| compound | symmetry | case | theory | result | measured |
|---|---|---|---|---|---|
| Li3Mn3AgO6 | P1 | - | r²SCAN | highest spin magnetic moment among all atomic sites 4.410 Bohr magnetons | - |
| Ni4TiGeO8 | F-43m | - | r²SCAN | highest spin magnetic moment among all atomic sites 1.660 Bohr magnetons | - |
| KTlCr2F6 | Fm-3m | - | PBEsol | highest spin magnetic moment among all atomic sites 3.686 Bohr magnetons | - |
| WCo2Al | Fm-3m | ferromagnetically ordered | SCAN | highest spin magnetic moment among all atomic sites 1.372 Bohr magnetons | - |
| FeTa2O6 (iron(II) tantalate) | P4_2/mnm | ferromagnetically ordered | r²SCAN | highest spin magnetic moment among all atomic sites 3.667 Bohr magnetons | FeTa2O6 (P42/mnm): ordered moment 4.08 μB (for Fe) |
| NaNiMnO4 | Imma | - | PBE+U | highest spin magnetic moment among all atomic sites 3.180 Bohr magnetons | - |
| Gd3WO6Cl3 | P6_3/m | - | PBE+U | highest spin magnetic moment among all atomic sites 6.840 Bohr magnetons | - |
| BiVBr6 | - | two-dimensional crystal, +3% uniaxial strain along the shortest lattice vector | WC | highest spin magnetic moment among all atomic sites 1.856 Bohr magnetons | - |
| CeZn5 | P6/mmm | ε_biax = +1.2% in the (11-20) plane | PBEsol | highest spin magnetic moment among all atomic sites 0.488 Bohr magnetons; energy relative to the unstrained structure 1.797 meV atom⁻¹; average in-plane normal stress (+ tensile, − compressive) 1.718 GPa | - |
| gaspéite (nickel carbonate) | - | - | PBE | highest spin magnetic moment among all atomic sites 1.547 Bohr magnetons | ordered moment 1.9 μB (for Ni, at 4.5 K, by neutron diffraction, on a powder) |
| FeNbO3 | Cmcm | - | r²SCAN | highest spin magnetic moment among all atomic sites 3.480 Bohr magnetons | - |
| rokühnite (H4FeO2Cl2) | - | - | PBE | highest spin magnetic moment among all atomic sites 3.685 Bohr magnetons | - |